First-principles data

crystal	symmetry	system	theory	remark	result	experiment
Co7 Ga3	C2/m	Cl interstitial (Cl_i)	r²SCAN	-	binding energy of one added Cl atom -4.32 eV; volume that one added Cl atom takes up 22.0 Å³; change of the cell's net moment with one Cl atom added -0.56 μB	-
ScHf3N2	P-3m1	-	r²SCAN, harmonic	-	lowest optical phonon at Γ (negative if imaginary) by r2SCAN 101 cm⁻¹; highest phonon at Γ without the LO shift by r2SCAN 522 cm⁻¹; lowest phonon among the waves that double the cell (negative if imaginary) by r2SCAN 39 cm⁻¹; most imaginary phonon (negative, or 0 if there is none) by r2SCAN 0 cm⁻¹; top of the phonon spectrum by r2SCAN 527 cm⁻¹; mean phonon frequency by r2SCAN 263 cm⁻¹	-
La9Al5Se21	R3	(10-11) surface	r²SCAN	-	surface energy 0.62 J/m2	-
Ba2S3	I41md	-	r²SCAN+rVV10	-	volume 28.5 Å³/atom	-
Ba2MgO3	C2/c	(010) surface	r²SCAN	-	surface energy 0.61 J/m2	-
Cd1 Eu3 O1	Pm-3m	-	r²SCAN	-	net magnetic moment 4.48 μB/atom	-
Ir1 U1	Cmcm	-	r²SCAN	the magnetic order is undecided	largest atomic moment 1.85 μB; magnetisation 0.00 T; size of the spin polarisation at Fermi level 0.00 %; lead of parallel spins over the best other order -2 meV per magnetic atom	Ir1 U1 (P21): saturation moment per atom 0.25 μB (ordered moment); Ir1 U1 (monoclinic, P21): ordered moment 0.6 μB (for U)
Ca3 Mg1 O8 Sn2	C2/c	-	r²SCAN	-	shear modulus 53 GPa; Young's modulus 139 GPa	-
N1 Sc3 Sn1	Pm-3m	-	r²SCAN	-	formation energy -1.29 eV/atom	-
Ti3 W13(211) surface	Amm2	-	r²SCAN	-	surface energy 3.56 J/m2	-
Y2Rh3Sn5	Cmc21	-	r²SCAN+rVV10	-	lowest plasma frequency of any direction 1.44 eV; highest plasma frequency of any direction 4.85 eV; plasma frequency along a 4.85 eV; plasma frequency along b 1.44 eV; plasma frequency along c 2.30 eV; root-mean-square Fermi velocity 4.51 10⁵ m/s	-
Cu16Cd8Sn7ReTe16S16	Fmm2	-	r²SCAN+rVV10	-	shear modulus 21 GPa; Young's modulus 57 GPa	-
Al1 Cu1 Mg2 Te4	Pmn21	-	r²SCAN+rVV10	-	density 4.47 g/cm³; energy above competing phases 26 meV/atom; cohesive energy 3.36 eV/atom	-
rock-salt MgS	Fm-3m	Na on Mg's site	r²SCAN, against HSE06's band edges	-	defect's acceptor level, above the valence-band top 0.37 eV; defect's deepest level, from the nearer band edge 0.37 eV	-
Al1 Ge1 Pd5	P4/mmm	-	r²SCAN	-	density 9.81 g/cm³; energy above competing phases 17 meV/atom; cohesive energy 4.59 eV/atom; states at Fermi level 0.26 per eV per atom	-
F40 Ga7 Ru1 Sn8	P-1	-	r²SCAN	-	formation energy -2.61 eV/atom	-